Computed values

formula, space group, case, theory, remark, result, observed
SrAuO2, Cmmm, -, DFT-PBEsol, -, density of states within about 0.2 eV of the Fermi level 0.081 states/eV per atom; shear modulus (Hill average) 37.61 GPa; Young's modulus (Hill average) 100.2 GPa; Poisson's ratio (Hill average) 0.333; longitudinal speed of sound in a polycrystal 4.179 km/s; transverse speed of sound in a polycrystal 2.092 km/s, -
ordered SrIn0.75Al0.25, Pmm2, +2.4% shear strain between [100] and [001], DFT-PBEsol, -, density of states within about 0.2 eV of the Fermi level 0.564 states/eV per atom; energy relative to the unstrained cell 0.660 meV/atom; shear stress 0.251 GPa, -
ordered Ga0.6Al0.4P0.2Sb0.8, R3m, -3.6% uniaxial strain along [11-20], r2SCAN-L, -, density of states within about 0.2 eV of the Fermi level 0.019 states/eV per atom, -
SnGe3Pb6, I-4m2, -1.5% biaxial strain in the (001) plane, DFT-r2SCAN, -, "density of states within about 0.2 eV of the Fermi level 0.178 states/eV per atom; energy relative to the unstrained cell 2.663 meV/atom; mean in-plane stress, positive in tension -0.747 GPa", -
P3-type NaVS2, -, -, DFT (LDA), not the ground state, density of states within about 0.2 eV of the Fermi level 1.099 states/eV per atom; mean Fermi velocity 0.932 10⁵ m/s; spin polarisation near the Fermi level 86.73 %; largest spin moment on one atom 1.694 μB, -
In4SSe3Te2, R3m, -, r2SCAN+rVV10, -, density of states within about 0.2 eV of the Fermi level 0.165 states/eV per atom, -
AgCuNiSn, Pmmm, -, DFT-r2SCAN, -, density of states within about 0.2 eV of the Fermi level 0.410 states/eV per atom; mean Fermi velocity 7.279 10⁵ m/s, -
bcc Nb, -, -0.8% biaxial strain in the (110) plane, HISS+SOC, -, "density of states within about 0.2 eV of the Fermi level 1.201 states/eV per atom; mean Fermi velocity 6.785 10⁵ m/s; energy relative to the unstrained cell 1.710 meV/atom; mean in-plane stress, positive in tension -1.363 GPa", -
CaIn2, P63/mmc, -, PBEsol+SOC, -, density of states within about 0.2 eV of the Fermi level 0.173 states/eV per atom, -
Ti4CrMoNi2, P4/mmm, -, MS-B86bl, "doubtful: the cells may be in different spin or electronic states, so their differences needn't come from the stated change", density of states within about 0.2 eV of the Fermi level 0.902 states/eV per atom, -
In4GeS3, I4/mmm, -, PBEsol+D3(BJ), -, density of states within about 0.2 eV of the Fermi level 0.265 states/eV per atom, -
La4Ag5Au, Amm2, -, DFT-PBEsol, -, density of states within about 0.2 eV of the Fermi level 0.850 states/eV per atom; shear modulus (Hill average) 17.56 GPa; Young's modulus (Hill average) 47.79 GPa; Poisson's ratio (Hill average) 0.361; longitudinal speed of sound in a polycrystal 3.059 km/s; transverse speed of sound in a polycrystal 1.427 km/s, -
Co2ZrSi2, I4/mmm, -3% uniaxial strain along [100], DFT-PBEsol, -, "density of states within about 0.2 eV of the Fermi level 0.479 states/eV per atom; energy relative to the unstrained cell 9.530 meV/atom; uniaxial stress, positive in tension -7.706 GPa", -
UBi, Fm-3m, -, DFT-r2SCAN, -, density of states within about 0.2 eV of the Fermi level 0.623 states/eV per atom; mean Fermi velocity 1.715 10⁵ m/s; spin polarisation near the Fermi level 83.92 %; largest spin moment on one atom 2.781 μB, "ordered moment 3 μB (for U, neutron diffraction)"
WIr2Co, Amm2, -, DFT-HSE06, -, density of states within about 0.2 eV of the Fermi level 0.276 states/eV per atom; spin polarisation near the Fermi level 31.35 %; largest spin moment on one atom 2.014 μB, -
CoAl8, I4/mmm, -, DFT-PBEsol, -, density of states within about 0.2 eV of the Fermi level 0.540 states/eV per atom, -
CeZnCd, P-62m, -, HSE12s, -, density of states within about 0.2 eV of the Fermi level 0.553 states/eV per atom; spin polarisation near the Fermi level -4.96 %; largest spin moment on one atom 1.080 μB, -
Hf2BiSb3, Fmm2, -, HSEsol, -, density of states within about 0.2 eV of the Fermi level 0.154 states/eV per atom, -
Pd3Sn, Fm-3m, on the lattice of Ni3Sn, OFR2, -, density of states within about 0.2 eV of the Fermi level 0.320 states/eV per atom; mean Fermi velocity 10.23 10⁵ m/s, -
hexagonal FeGe, P6/mmm, -3% uniaxial strain along [0001], DFT-r2SCAN, -, "density of states within about 0.2 eV of the Fermi level 0.547 states/eV per atom; spin polarisation near the Fermi level -2.73 %; largest spin moment on one atom 2.292 μB; energy relative to the unstrained cell 10.04 meV/atom; uniaxial stress, positive in tension -6.822 GPa", "unstrained FeGe (P6/mmm): ordered moment 1.6 μB (single crystal, for Fe, 4.2 K, single-crystal neutron diffraction)"
Hf3SSe2Te3, P3m1, -0.8% biaxial strain in the (0001) plane, rev-vdW-DF2, -, "density of states within about 0.2 eV of the Fermi level 0.248 states/eV per atom; energy relative to the unstrained cell 1.308 meV/atom; mean in-plane stress, positive in tension -0.959 GPa", -
Hf4AuGeC2, P-6m2, +3% biaxial strain in the (0001) plane, DFT-r2SCAN, -, "density of states within about 0.2 eV of the Fermi level 0.441 states/eV per atom; energy relative to the unstrained cell 26.76 meV/atom; mean in-plane stress, positive in tension 8.283 GPa", -
WCo4Au4, Cm, on the lattice of WCo4Rh4, DFT-PBEsol, -, density of states within about 0.2 eV of the Fermi level 0.852 states/eV per atom; spin polarisation near the Fermi level -56.57 %; largest spin moment on one atom 1.039 μB, -
ZnTaNi2, P4/mmm, -, DFT-HSE06, -, density of states within about 0.2 eV of the Fermi level 0.428 states/eV per atom, -
CaAuAs, P-62m, -, LDA (VWN), doubtful, density of states within about 0.2 eV of the Fermi level 0.127 states/eV per atom, -
ordered CdSe0.6Te0.4, C2/m, at 1.5 GPa, DFT-PBEsol, -, density of states within about 0.2 eV of the Fermi level 0.277 states/eV per atom, -
W3Ru2, R-3m, -, DFT-PBEsol, -, density of states within about 0.2 eV of the Fermi level 0.715 states/eV per atom, -
PtNO2F6, Cmmm, -, r2SCAN+D3(BJ), -, density of states within about 0.2 eV of the Fermi level 0.548 states/eV per atom; spin polarisation near the Fermi level -94.29 %; largest spin moment on one atom 0.478 μB, -
Hg4SnSe2Te3, R3m, -, BEEF-vdW, -, density of states within about 0.2 eV of the Fermi level 0.301 states/eV per atom, -
In3GeBi, P21/m, -, DFT-PBEsol, doubtful, density of states within about 0.2 eV of the Fermi level 0.461 states/eV per atom, -
Rh3IrAl4, P4/mmm, at 5 GPa, vdW-DF-C09, -, density of states within about 0.2 eV of the Fermi level 0.290 states/eV per atom, -
TiCoCuIr, F-43m, -, DFT (LDA), -, density of states within about 0.2 eV of the Fermi level 1.365 states/eV per atom; mean Fermi velocity 1.628 10⁵ m/s; spin polarisation near the Fermi level -37.66 %; largest spin moment on one atom 1.057 μB, -